Q: What does r2SCAN meta-GGA give for ZnCdMg₂Te₄ [No. 25]?
A: The calculated widest band gap in the vicinity of the Fermi level is 2.025 eV and the calculated HOMO-LUMO energy gap ΔEHL is 2.025 eV.

Q: What does LDA+U give for a K atom occupying a Rb lattice site in perovskite RbUO₃ (1 out of 8) (remark: doubtful)?
A: The calculated widest band gap in the vicinity of the Fermi level is 2.876 eV.

Task: estimate the M05-2X result for neutral antisite Ca on the Ba sublattice (CaBa) (site 2 of 2) in ordered Ba₀.₇₅Ca₀.₂₅F₂ [No. 139] (supercell of 24 atoms).
Answer: calculated widest band gap in the vicinity of the Fermi level 11.62 eV and calculated HOMO-LUMO energy gap ΔEHL 11.62 eV

Q: What does RS-DDH give for a neutral F vacancy (Vac(F)) in perovskite VKF₃ (supercell of 40 atoms) (remark: not the ground state)?
A: The calculated widest band gap in the vicinity of the Fermi level is 4.007 eV, the calculated HOMO-LUMO energy gap ΔEHL is 4.007 eV, the total magnetic moment per cell is 25 μ_B and the highest spin moment of any atom is 2.489 μ_B.

Task: estimate the mBJ result for ZnMg₂O₃ [No. 164].
Answer: calculated widest band gap in the vicinity of the Fermi level 5.058 eV and calculated HOMO-LUMO energy gap ΔEHL 5.058 eV

Task: estimate the DFT (PBEsol) result for a neutral Se vacancy (VSe) (next to 3 As) in a sheet of BiAsSe₃ (supercell of 45 atoms).
Answer: calculated widest band gap in the vicinity of the Fermi level 0.729 eV and calculated HOMO-LUMO energy gap ΔEHL 0.000 eV

Task: estimate the HSE06 hybrid DFT result for N substituting for S (site 2 of 3) in Pb2SSe [Pm] (1 in 6).
Answer: calculated widest band gap in the vicinity of the Fermi level 0.773 eV and calculated HOMO-LUMO energy gap ΔEHL 0.000 eV
As measured, undoped PbS0.5Se0.5 (alloy, Fm-3m) has a band gap of 0.33 eV (300 K).

Task: estimate the vdW-DF-C09 result for NiB₂SiO₆ [No. 148].
Answer: calculated widest band gap in the vicinity of the Fermi level 1.456 eV and calculated HOMO-LUMO energy gap ΔEHL 1.456 eV

Task: estimate the HSE06 hybrid DFT result for Bi substituting for Cu in Cu2HgSnS4 [I-42m] (1 in 8).
Answer: calculated widest band gap in the vicinity of the Fermi level 0.526 eV and calculated HOMO-LUMO energy gap ΔEHL 0.000 eV
In experiments on undoped Cu2HgSnS4 (I-42m), the band gap is 0.83 eV (powder, UV/Vis/NIR diffuse reflectance).

Task: estimate the HSE06 hybrid DFT result for a neutral Se vacancy (VSe) (next to 1 Mn and 3 Sb) in MnSb₄Se₇ [No. 12] (supercell of 36 atoms) (remark: not the ground state).
Answer: calculated widest band gap in the vicinity of the Fermi level 1.056 eV, calculated HOMO-LUMO energy gap ΔEHL 1.056 eV, total magnetic moment per cell 15 μ_B and highest spin moment of any atom 4.516 μ_B

Task: estimate the DD-r2SCANH result for orthorhombic SiS₂ [No. 72].
Answer: calculated widest band gap in the vicinity of the Fermi level 4.836 eV and calculated HOMO-LUMO energy gap ΔEHL 4.836 eV

Q: What does GAM give for Al₂InScN₄ [No. 166]?
A: The calculated widest band gap in the vicinity of the Fermi level is 1.270 eV and the calculated HOMO-LUMO energy gap ΔEHL is 1.270 eV.